According to BLYP+D3, B3AsSb2 (P3m1, trigonal) has a computed smallest direct gap of 0.514 eV.
According to PBEsol+U, Ti2CO2 (I-4m2, tetragonal) has a computed smallest direct gap of 0.965 eV.
At the HSE06@PBE level, In2GaP3 (P3m1) shows a computed smallest direct gap of 1.457 eV.
At the HSE06@PBE level, ordered Ga0.25Al0.75N (P-4m2, tetragonal) (at a pressure of 15 GPa) shows a computed smallest direct gap of 4.682 eV. When Ga0.25Al0.75N (alloy, wurtzite, P63mc) is measured, the band gap is 5.25 eV (film, 300 K, deep-UV photoluminescence).